HgZn3STe3 (R3m); PET-OMAD-S+D3(BJ) (machine-learned potential); formation energy -0.30 eV/atom
CsCuC2 (P4/mmm); r2SCAN meta-GGA; formation energy 0.17 eV/atom
Ag3GeS4 (I-42m); SOGGA; formation energy -0.15 eV/atom
Hf2ZrTiO8 (Cmm2), -1.2% isotropic strain within the (001) plane; r2SCAN meta-GGA; longest distance from Hf to its first shell of neighbours 2.101 Å; strain normal to the (001) plane 0.799 %
Sr2HfS4 (I4/mmm); PBE0; volume 25.7 Å³/atom
GeB (Iba2); SG4; volume 12.7 Å³/atom
Cd2HgZnTe4 (Pm); DFT (PBEsol); formation energy -0.31 eV/atom
SnSi5 (I-4m2), under 1.5 GPa; DFT (PBEsol); volume 21.8 Å³/atom
Mo2RuNi (I4/mmm); PET-OMat-S (machine-learned potential); formation energy 0.00 eV/atom
AgBS2 (P2_1); HSE06 hybrid DFT; calculated smallest direct gap 2.260 eV
Sr2AsBr (R-3m), (0001) in-plane biaxial strain of +3.6%, no out-of-plane cell relaxation; HSE06 hybrid DFT; calculated band gap 2.01 eV
elemental phosphorus (Amm2), +2% isotropic strain within the (001) plane; r2SCAN+D3(BJ); volume 21.7 Å³/atom [experimental value: unstrained P (Cmce): volume 19.03 Å³/atom (293 K, diffraction)]